Calculated properties

monoclinic C1 Si9 Sn4 in Cm (under uniaxial strain of -1.6% in the [001] direction) was studied in hybrid DFT (HSE06), where its cell volume per atom equals 21 Å³ per atom. trigonal Fe2 Si1 in P3̄m1 (under uniaxial strain of -0.8% in the [0001] direction) was studied in SevenNet-l3i5 (machine-learned potential), where its cell volume per atom equals 11 Å³ per atom. Within DFT-LDA, NiAs-type MgTe in P63/mmc (+0.5% uniaxial strain along [1-100]) is found to have a cell volume per atom of 26 Å³ per atom. In experiments on unstrained MgTe (P63mc), the volume is 33.00 Å³/atom (diffraction). Within DFT (r2SCAN), tetragonal Co3 Cu1 Ni4 in P4/mmm is found to have a cell volume per atom of 11 Å³ per atom.